Simulation summary

Cu₃Ni₃Sn₂ (Pm, #6) (ε_biax = -1.2% in the (010) plane) was studied in r2SCAN, where its V/N equals 13 Å^3/atom. Within PBEsol, WO2 (Fm-3m) is found to have a V/N of 10 Å^3/atom. As measured, WO2 (P21/c) has a volume of 11.09 Å³/atom (diffraction). Within BLYP, La2PdCdSb2O2 (P-4m2) (on the lattice of La2PdZnSb2O2) is found to have an electronic density of states near the Fermi level (within about 0.2 eV) of 0.321 states/eV per atom. Within rVV10, C₁₄H₈Hg₂I₄S₆ (P1̄, #2) is found to have an electron band mass of 1.95 m₀. Ni₈Zn (I4/mmm, #139) (uniaxially strained by +1% along [110]) was studied in HSE06, where its electronic density of states near the Fermi level (within about 0.2 eV) equals 0.232 states/eV per atom, its degree of spin polarisation around EF equals -7.01 % and its maximum spin magnetic moment on a single atom equals 0.799 μ_B. RuIrCo (P3m1, #156) (8 GPa) was studied in PET-OMat-S (machine-learned potential), where its V/N equals 13 Å^3/atom. Within PET-OMat-S (machine-learned potential), B2 CoAl (Pm-3m) is found to have an energy relative to the P213 phase of -188.7 meV atom⁻¹. MgSnZn₂O₄ (Imm2, #44) was studied in SevenNet-0+D3(BJ) (machine-learned potential), where its V/N equals 15 Å^3/atom.